Calculated properties

KCuH2 [C2/m] by HSE -> cell volume per atom 16.1 Å³/atom
Al2Sn4O11 [P-1, #2] by SCAN+rVV10 -> cell volume per atom 12.4 Å³/atom
vacancy-ordered double perovskite Cs2HfBr6 [Fm-3m], started as I4/m by PET-OMAD-S (machine-learned potential) -> energy relative to the Fm-3m phase 0.04 meV/atom
PbMg3SeTe3 [Pmm2, #25] by GGA-PBEsol -> heat of formation -0.69 eV per atom
antiperovskite Ca3SnO [Pm-3m, #221], +1.5% biaxial strain in the (111) plane, other dimensions held by r²SCAN -> min. optical phonon freq. at Γ (imag. as negative) 96.02 1/cm
Ag3Au2Zn [P4/mmm, #123] by PET-OMAD-S (machine-learned potential) -> heat of formation -0.03 eV per atom
InSBr [C2/m, #12] by HSE06+D3 -> min. optical phonon freq. at Γ (imag. as negative) 33.35 1/cm
Al3P2As [P3m1], +1.5% uniaxial strain along [1-100], other dimensions held by GGA-PBEsol -> strain energy 2.095 meV/atom, uniaxial stress (+ tensile, − compressive) 2.175 GPa
Mg4ZnAl [I422, #97] by r²SCAN -> c-axis resistivity–mean free path product 10.55 10⁻¹⁶ Ω m²
TiTaWMo [Cmm2] by EAM (force field) -> cell volume per atom 16.7 Å³/atom
PtTi2S3Se3 [P3m1, #156], on the lattice of PtZr2S3Se3 by r2SCAN+rVV10 -> mean distance to the closest neighbouring atom 2.496 Å, mean bond length between the Ti site and its 6 nearest neighbours 2.540 Å
orthorhombic LaScO3, +1.2% uniaxial strain along [010] by DD-RSH-CAM -> calculated band gap Eg 7.36 eV [experiment: unstrained LaScO3 (Pnma): band gap 6.0 eV (onset of optical conductivity)]